With vdW-DF-cx, we obtain for VZrCN [R-3m, rhombohedral] a D(E) averaged from about 0.2 eV below to about 0.2 eV above EF of 0.481 states/eV per atom.
Calculations on SrLaCo intermetallic [Cmcm, orthorhombic] with HSEsol yield a mean atomic volume of 31.8 Å³/atom.
With GGA-PBEsol, we obtain for La2CuSiAl6 [P4mm, tetragonal] (remark: doubtful) a D(E) averaged from about 0.2 eV below to about 0.2 eV above EF of 0.511 states/eV per atom.
Calculations on PbGeO4 [Pnc2, orthorhombic] with GGA-PBEsol yield a ΔHf of -1.23 eV/atom.
With DD-PBE0, we obtain for ordered Ga0.25Al0.75P [P3m1, trigonal] a theoretical minimum vertical band gap of 2.687 eV.
With HSE06 hybrid DFT, we obtain for MgSc2Pd3 intermetallic [P4/mmm, tetragonal] (at 2.5 GPa) a mean atomic volume of 17.0 Å³/atom.
Calculations on TaMoCo6 intermetallic [P4/mmm, tetragonal] with r2SCAN meta-GGA yield a ΔHf of 0.05 eV/atom.
With HSE06 hybrid DFT, we obtain for MgNbAl4 intermetallic [F-43m, cubic] a mean atomic volume of 16.7 Å³/atom.
With GGA-PBEsol, we obtain for CuAlSTe [Cc, monoclinic] (+3% biaxial strain in the (001) plane, other dimensions held) an energy relative to the unstrained structure of 17.50 meV per atom and an average in-plane stress (σxx + σyy)/2 (tensile > 0) of 3.973 GPa.
With GGA-PBEsol, we obtain for Y2SbTe [P4/mmm, tetragonal] a mean atomic volume of 28.3 Å³/atom.
Calculations on V2NiSi2 [P4/mbm] (on the lattice of Ti2NiSi2) with r2SCAN-L yield a D(E) averaged from about 0.2 eV below to about 0.2 eV above EF of 0.951 states/eV per atom.
With r2SCAN+D4, we obtain for SrCd2TeO6 [R-3] a ΔHf of -1.74 eV/atom.
With AM05, we obtain for La6AlInC2 (lanthanum aluminum indium carbide) [Fm-3m, cubic] a D(E) averaged from about 0.4 eV below to about 0.4 eV above EF of 0.801 states/eV per atom.
With WC, we obtain for K2YO6I [Fm-3m, cubic] a theoretical minimum vertical band gap of 2.550 eV.
With GGA-PBEsol, we obtain for SrAuSF [P4/nmm] (remark: doubtful) a direction-averaged hole mass mh (harmonic mean) of 0.516 m₀.
Calculations on Ga3InAs2Sb2 [Pmm2, orthorhombic] with r2SCAN meta-GGA yield a density ρ of 5.474 g cm⁻³, an average nearest-neighbor distance of 2.560 Å, a lattice constant a of 4.236 Å, a lattice parameter b of 4.258 Å, a unit cell dimension c of 12.06 Å and an avg. NN distance at the In site (4 neighbors) of 2.708 Å.
With PBEsol+SOC, we obtain for CoSi2N2S2 [C2/m, monoclinic] (at 2 GPa) a net magnetization of 0.14 μ_B/atom.
Calculations on rhombohedral LaCuO3 (+2.4% uniaxial strain along [11-20], other dimensions held) with r2SCAN meta-GGA (remark: without LO-TO splitting) yield a highest phonon wavenumber at q = 0 (without LO–TO splitting) of 564 cm-1.
With TASK, we obtain for SrAl2P2 (strontium aluminum phosphide) [P63/mmc, hexagonal] (on the lattice of SrAl2As2) a theoretical VBM–CBM gap of 0.93 eV.
Calculations on ZrSn2S2Se4 [P-3m1, trigonal] with r2SCAN+rVV10 yield a theoretical VBM–CBM gap of 0.49 eV.
Calculations on FeNi7 intermetallic [Fm-3m, cubic] with r2SCAN meta-GGA yield a D(E) averaged from about 0.2 eV below to about 0.2 eV above EF of 0.869 states/eV per atom, a spin polarization around the Fermi energy of -71.99 % and a maximum site-projected spin moment of 3.162 Bohr magnetons.
As measured, AgInTe2 (I-42d) has a longitudinal speed of sound of 3.12 km/s (at room temperature, by ultrasonic pulse-echo, on a polycrystal) and a transverse speed of sound of 1.5 km/s (at room temperature, by ultrasonic pulse-echo, on a polycrystal). Calculations on AgInTe2 [R3m] with PET-OMAD-S (machine-learned potential) yield a Voigt–Reuss–Hill shear modulus of 10.32 GPa, a Hill-averaged Young's modulus of 28.49 GPa, an energy relative to the I-42d phase of 47.77 meV per atom, a ν (Hill average) of 0.381, a polycrystalline longitudinal elastic wave velocity vl of 2.998 km/s and a transverse acoustic velocity vT in polycrystalline form of 1.316 km/s.
With MACE-MPA-0 (machine-learned potential), we obtain for BaCuO2 [Cmmm] a highest Gamma-point phonon wavenumber of the calculated cell of 400.3 cm-1.
With MACE-MPA-0 (machine-learned potential), we obtain for stannite Cu2HgSnS4 (-0.8% uniaxial strain along [100]) a mean atomic volume of 21.9 Å³/atom.